Simulation summary

Within GGA-PBE, α-Li$_3$N is found to have a lattice parameter along the a axis of 3.635 Å and a lattice constant c of 3.870 Å. Experiment gives Li3N (P6/mmm) a = 3.665, c = 3.889 Å.
Within OFR2, rock-salt NaBr is found to have a lattice parameter along the a axis of 5.864 Å. Experimentally, it has a = 5.973 Å (299 K, X-ray diffraction).
klockmannite CuSe [P63/mmc] was studied in HSE06+D3, where its lattice parameter along the a axis equals 3.956 Å and its lattice constant c equals 17.023 Å. Measurements on CuSe (P63/mmc) find a = 3.939, c = 17.25 Å (α, klockmannite, sub-cell, X-ray diffraction).
marcasite-type OsSb$_2$ was studied in RPBE, where its lattice parameter along the a axis equals 6.044 Å, its unit cell dimension b equals 6.798 Å and its lattice constant c equals 3.276 Å. When it is measured, a = 5.912, c = 3.196 Å (on the paper's own axes).
CeB$_4$ [P4/mbm] was studied in r2SCAN+D3, where its lattice parameter along the a axis equals 7.150 Å and its lattice constant c equals 4.059 Å. As measured, CeB4 (P4/mbm) has a = 7.208, c = 4.091 Å.
Within optB88-vdW, CdI2-type CoBr$_2$ is found to have a lattice parameter along the a axis of 3.730 Å and a lattice constant c of 6.014 Å. In experiments on it, a = 3.728 Å (CdI2 type).
perovskite RbMnF$_3$ [Pm-3m] was studied in r2SCANh, where its lattice parameter along the a axis equals 4.221 Å. In experiments on it, a = 4.25 Å.
Within revPBE, α-CdSO4 is found to have a lattice parameter along the a axis of 6.589 Å, a unit cell dimension b of 4.996 Å and a lattice constant c of 5.013 Å. Experimentally, it has a = 6.558, b = 4.698, c = 4.719 Å (diffraction, on the paper's own axes).
Within revTPSS, hexagonal Sc3In [P63/mmc] is found to have a lattice parameter along the a axis of 6.362 Å and a lattice constant c of 5.163 Å. Experimentally, it has a = 6.42, c = 5.18 Å (X-ray diffraction).
D022 TaAl3 [I4/mmm] was studied in GGA-PBE, where its lattice parameter along the a axis equals 3.859 Å and its lattice constant c equals 8.567 Å. Experimentally, it has a = 3.85 Å (TiAl3 type (DO22)).
cubic perovskite BaIrO$_3$ was studied in AM05, where its lattice parameter along the a axis equals 4.005 Å. When it is measured, a = 4.101 Å (diffraction).
NaCl-type LiBr was studied in r2SCAN0, where its lattice parameter along the a axis equals 5.465 Å. In the lab, it shows a = 5.49 Å (NaCl structure, x-ray diffraction).